DFT results

Q: What does r²SCANh give for Cu2NiSn in Fm-3m?
A: The a-axis lattice constant is 5.991 Å.
As measured, it has a = 5.92 Å (Cu2AlMn type (L21)).

Q: What does BLYP give for Heusler Ru2VSi?
A: The a-axis lattice constant is 6.017 Å.

Task: estimate the revTPSS result for antifluorite potassium oxide in Fm-3m, cubic.
Answer: a-axis lattice constant 6.415 Å
Experiment gives K2O (Fm-3m) a = 6.453 Å (fluorite or antifluorite).

Q: What does r²SCAN give for rhombohedral RbTbSe2 in R-3m, rhombohedral?
A: The a-axis lattice constant is 4.235 Å and the lattice constant c is 23.865 Å.
When it is measured, a = 4.22, c = 23.631 Å (153 K, diffraction).

Q: What does HSE give for rhombohedral K3B6O10Br in R3m, rhombohedral?
A: The a-axis lattice constant is 10.109 Å and the lattice constant c is 8.981 Å.
Measurements on it find a = 10.115, c = 8.859 Å (single crystal).

Task: estimate the rev-vdW-DF2 result for linnaeite (tricobalt tetrasulfide).
Answer: a-axis lattice constant 9.255 Å
Measurements on it find a = 9.404 Å (linnaeite).

Q: What does vdW-DF2 give for A15 Nb3Au?
A: The a-axis lattice constant is 5.360 Å.
Measurements on Nb3Au (Pm-3n) find a = 5.203 Å (A15, arc-melted, annealed in vacuum 1 week at 1400 C).

Task: estimate the revPBE result for cubic Cr23C6 in Fm-3m, cubic.
Answer: a-axis lattice constant 10.590 Å
Experiment gives it a = 10.638 Å (cubic).

Task: estimate the r²SCANh result for gadolinium orthoferrite (GdFeO3).
Answer: a-axis lattice constant 5.601 Å, b lattice parameter 7.652 Å and lattice constant c 5.333 Å
Experimentally, it has a = 5.608, b = 7.668, c = 5.349 Å (powder XRD, on the paper's own axes).

Q: What does HSE give for hexagonal Hg3AsS4Br in P63mc, hexagonal?
A: The a-axis lattice constant is 7.486 Å and the lattice constant c is 10.030 Å.
Experimentally, it has a = 7.43, c = 9.364 Å (hexagonal).

Q: What does PBE+D3 give for NaCrSi2O6 in C2/c?
A: The a-axis lattice constant is 9.631 Å, the b lattice parameter is 8.712 Å, the lattice constant c is 5.280 Å and the lattice angle β is 107.36 °.
As measured, it has a = 9.572, b = 8.709, c = 5.268 Å (single crystal, single-crystal X-ray diffraction, on the paper's own axes).

Task: estimate the r²SCANh result for delta-molybdenum mononitride in P63mc, hexagonal.
Answer: a-axis lattice constant 5.719 Å and lattice constant c 5.620 Å
Experimentally, it has a = 5.725, c = 5.608 Å (hexagonal, superstructure cell with doubled axes).

Q: What does LAK give for C15 LuFe2 in Fd-3m?
A: The a-axis lattice constant is 7.445 Å.
In experiments on it, a = 7.222 Å (C15 Cu2Mg type).

Q: What does GGA-PBEsol give for orthorhombic LuFeO3 in Pnma, orthorhombic?
A: The a-axis lattice constant is 5.552 Å, the b lattice parameter is 7.482 Å and the lattice constant c is 5.132 Å.
In experiments on LuFeO3 (Pnma), a = 5.215, b = 5.554, c = 7.564 Å (orthorhombic perovskite, Pbnm setting, powder XRD, on the paper's own axes).

Q: What does revPBE give for monoclinic neodymium dititanate in P21, monoclinic?
A: The a-axis lattice constant is 7.713 Å, the b lattice parameter is 5.571 Å, the lattice constant c is 13.481 Å and the lattice angle β is 98.34 °.
Experiment gives it a = 7.675, b = 5.466, c = 13.005 Å (monoclinic layered perovskite, ceramic, X-ray diffraction, on the paper's own axes).

Task: estimate the vdW-DF-cx result for tetragonal Tl6SI4 in P4/mnc, tetragonal.
Answer: a-axis lattice constant 9.064 Å and lattice constant c 9.565 Å
When Tl6SI4 (P4/mnc) is measured, a = 9.176, c = 9.588 Å (293 K, diffraction).

Task: estimate the B3LYP result for cubic Ni2ZrAl in Fm-3m, cubic.
Answer: a-axis lattice constant 6.145 Å
Experiment gives it a = 6.123 Å (Cu2MnAl type).

Task: estimate the DFT-LDA result for orthorhombic KAg11V4O16 in Pbca, orthorhombic.
Answer: a-axis lattice constant 10.160 Å, b lattice parameter 16.077 Å and lattice constant c 10.337 Å

Q: What does LAK give for chalcopyrite ZnGeP2 in I-42d?
A: The a-axis lattice constant is 5.525 Å and the lattice constant c is 10.861 Å.
Experimentally, it has a = 5.465 Å.

Task: estimate the HSE06+D3 result for monoclinic Sm2Mn3Sb4S12 in C2/m, monoclinic (remark: D3 may have made this false).
Answer: a-axis lattice constant 19.552 Å, b lattice parameter 3.805 Å, lattice constant c 14.607 Å and lattice angle β 126.86 °

Q: What does GGA-PBE give for monoclinic Li3NiCoMnO6 in C2, monoclinic?
A: The a-axis lattice constant is 4.986 Å, the b lattice parameter is 8.659 Å, the lattice constant c is 5.046 Å and the lattice angle β is 109.33 °.

Task: estimate the HSE result for A15 V3Ge.
Answer: a-axis lattice constant 4.748 Å
Measurements on it find a = 4.769 Å (beta-W type (A15), X-ray diffraction).

Task: estimate the optB88-vdW result for rhombohedral Li3Al2 in R-3m, rhombohedral.
Answer: a-axis lattice constant 4.459 Å and lattice constant c 14.043 Å
As measured, it has a = 4.508, c = 14.259 Å.

Q: What does AM05 give for tetragonal silver indium sulfide?
A: The a-axis lattice constant is 5.816 Å and the lattice constant c is 11.383 Å.
As measured, it has a = 5.828, c = 11.19 Å (chalcopyrite, 298 K, low-temperature form).